When Mg2SnZn2O5 (No. 160) is calculated with DFT (PBEsol), the min. optical phonon freq. at Γ (imag. as negative) is 14.24 cm^-1.

When TiV3CN3 (No. 221) is calculated with LAK, the D(E) averaged from about 0.2 eV below to about 0.2 eV above E_F is 0.709 states/eV per atom.

We ran DFT (PBEsol) on Ag2AlBSe4 (No. 82) and found that its atomic volume is 21.3 Å^3/atom.

When TiIrRuSn (No. 119) is calculated with HSE06 hybrid DFT, the formation enthalpy is -0.76 eV/atom.

When MnGa4 (Im-3m) is measured, the ordered moment is 0.8 μB (for Mn, at 1.5 K, by neutron powder diffraction, on a polycrystal). When MnGa4 (No. 229) (under biaxial strain of +2% in the (001) plane) is calculated with DFT (PBEsol), the D(E) averaged from about 0.4 eV below to about 0.4 eV above E_F is 0.412 states/eV per atom, the frequency of the highest optical mode at Γ in the computed cell is 332.2 cm^-1, the largest on-site spin moment is 1.124 μ_B, the ΔE vs. the undeformed cell is 8.049 meV per atom and the mean biaxial stress (tension positive) is 3.737 GPa.

As measured, YNiSb (F-43m) has a thermal conductivity of 2.3 W/(m K) (300 K, lattice part). When half-Heusler YNiSb is calculated with DFT (PBEsol), the isotropic average of the lattice thermal conductivity tensor at room temperature is 9.561 W m⁻¹ K⁻¹ and the average lattice thermal conductivity of the isotopically pure crystal at room temperature is 9.818 W m⁻¹ K⁻¹.

We ran PBEsol+DMFT on Ti2GeO (No. 160) and found that its long-time d-shell moment in the paramagnet (maximum over sites) is 0.197 μ_B, its largest instantaneous d-shell moment m_inst is 1.602 μ_B and its mass enhancement m*/m is 1.250.

We ran PET-OMat-S (machine-learned potential) on HfNb3C4 (No. 221) and found that its min. optical phonon freq. at Γ (imag. as negative) is 172.4 cm^-1.